Computed values

TaFeBa2O6 in #225 / CHGNet 0.3.0 (machine-learned potential) (remark: not the ground state) / atomic volume 13.8 Å^3/atom
Rh3V in #221, -2.4% strain applied along the [001] axis / optB88-vdW / atomic volume 13.6 Å^3/atom; vs measured: unstrained Rh3V (Pm-3m): volume 13.55 Å³/atom (diffraction)
ordered In0.5Ga0.25Al0.25P in #8 / GFN1-xTB (tight binding) / atomic volume 23.8 Å^3/atom
coloradoite (HgTe), +1% strain applied along the [111] axis / PET-OMat-S (machine-learned potential) / atomic volume 37.3 Å^3/atom; vs measured: unstrained HgTe (F-43m): volume 33.85 Å³/atom (diffraction)
SnHfO4 in #65, (001) in-plane biaxial strain of +1% / DFT-r2SCAN / atomic volume 12.5 Å^3/atom
SrMg2Zn2 in C2/m / MACE-MPA-0 (machine-learned potential) / atomic volume 25.4 Å^3/atom
Cr3Si-type AuV3 / DFT-PBEsol / atomic volume 13.9 Å^3/atom; vs measured: AuV3 (Pm-3m): volume 15.57 Å³/atom (diffraction)
Ru2VSi in #225, at 7.5 GPa / PET-OMat-S (machine-learned potential) (remark: not the ground state) / atomic volume 12.7 Å^3/atom